Within EV93, Mn3Ge (I4/mmm) (+1% (100) biaxial strain, out-of-plane dimension fixed) (remark: not the ground state) is found to have a total magnetic moment per atom of 1.3 μ_B/atom. Experiment gives unstrained Mn3Ge (D0_22, I4/mmm) a saturation moment per atom of 0.23 μB (298 K, composition Mn3.4Ge). Within DFT (LDA), RbKMgGeO4 (I-4) is found to have a volume per atom of 15 A^3/atom. KLiBeTe2 (P3m1) was studied in LDA+U, where its elastic-constant Debye temperature TD equals 234.2 K. MoCo2Au2 (P-3m1) was studied in LAK (remark: doubtful: it includes the strain energy of another functional's geometry), where its enthalpy of formation equals 0.3 eV per atom. Ta3W (Cmcm) was studied in DFT-PBEsol, where its volume per atom equals 17 A^3/atom. wurtzite BeO (P63mc) was studied in DFT-HSE06, where its theoretical band gap equals 9.5 eV. Experiment gives it a band gap of 10.59 eV (wurtzite). Within DFT-HSE06, MgHfFe4 (F-43m) (remark: doubtful: it includes the strain energy of another functional's geometry) is found to have an enthalpy of formation of 0.0 eV per atom. NbNi5 (F-43m) (6 GPa) was studied in PBEsol+DMFT, where its theoretical band gap equals 0.0 eV. BaAs3 (C2/m) (+1.6% (001) biaxial strain) was studied in DFT-r2SCAN, where its N(E) within ~0.2 eV of EF equals 0.042 states/eV per atom, its energy relative to the unstrained structure equals 3.449 meV per atom and its mean in-plane normal stress in the tension-positive convention equals 1.225 GPa. Within DFT-r2SCAN, CdSe (C2/m) is found to have a volume per atom of 23 A^3/atom. In experiments on CdSe (P63mc), the volume is 28.05 Å³/atom (diffraction). Within DFT-r2SCAN, Sr4Sn2SiGe3 (Cm) is found to have a volume per atom of 28 A^3/atom. ZrTi3N4O2 (Cm) was studied in DFT-r2SCAN (remark: doubtful), where its effective mass of electrons equals 0.78 mₑ.